Crystal  Symmetry  System  expt.  Functional  Computed bandgap energy [eV]
LaAlO₃  P3m1, no. 156  -  LaAlO3 (perovskite): band gap = 5.6 eV (d-state bandgap)  GW (G0W0@PBE)  3.34
ordered Mg₀.₅Zn₀.₅Br₂  -  nanosheet  -  r2SCAN meta-GGA  4.14
Zr4S2SeTe5  Pm  on the lattice of Mo4S2SeTe5  -  HSE06 hybrid DFT  0.00
Cu₃In  P-3m1, no. 164  at p = 6 GPa  -  PW91  0.00
β-NaS  -  (11-20) in-plane biaxial strain of -1.5%  -  GW (G0W0@PBEsol)  2.86
antifluorite K₂PtCl₆  -  -  -  GW (G0W0@PBE)  4.01
Li2SnN2  P-3m1  +0.5% uniaxial strain along [0001]  -  HSE06@PBE  3.09
4H-SnSe₂  -  -  SnSe2 (1T layered hexagonal (trigonal), P-3m1): band gap = 1.0 eV (optical absorption)  GW (G0W0@PBE)  1.02
Y₂FeAl₃  R-3m, no. 166  -  -  r2SCAN+rVV10  0.00
PbCd5S3Se3  Cm  +2.25% shear strain between [100] and [010]  -  optB88-vdW  0.77
ordered Sc₀.₂₅Al₀.₇₅N  P3m1, no. 156  -  -  GW (G0W0@PBE)  4.45
BaSrPb2O6  P4/mmm  -  -  r2SCAN+rVV10  0.00